HSE06 gives monoclinic CuNb$_{8}$Ni$_{3}$ [C2/m] a volume of 15.4 Å³/atom.

HSE06 predicts that CsKVF2Br4 [I-4m2] has a volume of 32.0 Å³/atom.

MACE-MPA-0 (machine-learned potential) gives trigonal CNTa$_{2}$ [P$\bar{3}$m1] a volume of 11.0 Å³/atom.

r2SCAN gives tetragonal Ge$_{2}$Pt$_{2}$Y [P4/nmm] (at 3 GPa) (remark: doubtful: it relaxed to a cell whose proportions differ from the given one's by over 8%) a volume of 18.1 Å³/atom.

CHGNet 0.3.0 (machine-learned potential) gives CrGeAl2 [I4/mmm] a volume of 14.4 Å³/atom.

rVV10 predicts that triclinic C$_{7}$H$_{6}$N$_{4}$Se [P$\bar{1}$] has a volume of 10.8 Å³/atom.

PET-MAD-S 1.6 (machine-learned potential) predicts that tetragonal AgInSe$_{2}$ [P4/mmm] has a volume of 22.4 Å³/atom. In experiments on AgInSe2 (I-42d), the volume is 27.27 Å³/atom (diffraction).

r2SCAN gives GaAlN2 [P3m1] (P3m1 order with 12% unlike pairs) a volume of 10.9 Å³/atom.

LDA gives orthorhombic B$_{2}$CoMn [Pmc2$_{1}$] a volume of 7.6 Å³/atom.

rev-vdW-DF2 gives CuSbF6 [R-3] a volume of 14.1 Å³/atom.

SevenNet-l3i5 (machine-learned potential) predicts that ε-NTi$_{2}$ [P4$_{2}$/mnm] has a volume of 12.4 Å³/atom. When NTi2 (P42/mnm) is measured, the volume is 12.37 Å³/atom (diffraction).

LDA predicts that tetragonal BaFSbTe$_{2}$ [P4/mmm] has a volume of 29.8 Å³/atom.